First-principles data

Formula, Symmetry, Case, experiment, Method, Remark, ω_max(Γ) [cm^-1]
CaKCO3F, P-6m2, "(0001) biaxial strain, ε = -2.4%", -, PBEsol, without LO-TO splitting, 1484
ScLaO3, P3m1, -, -, PBEsol, without LO-TO splitting, 576
Al4Sr, I4/mmm, -, -, PBE, without LO-TO splitting, 363
WTe2, -, "two-dimensional structure, biaxial in-plane strain ε = +1.6%", -, CHGNet 0.3.0 (machine-learned potential), without LO-TO splitting, 177
AlInN2, P4/mmm, -, -, PBEsol, without LO-TO splitting, 633
δ-WN, P-6m2, "(11-20) biaxial strain, ε = -1.5%", -, CHGNet 0.3.0 (machine-learned potential), without LO-TO splitting, 320
RhCuAl4, Cmmm, -, -, PBE, without LO-TO splitting, 367
w-BN, P6_3mc, "(0001) biaxial strain, ε = +0.75%", "unstrained BN (hexagonal, AA' stacking, P63/mmc): highest zone-centre phonon 1367 cm⁻¹ (infrared spectroscopy)", PBEsol, without LO-TO splitting, 1109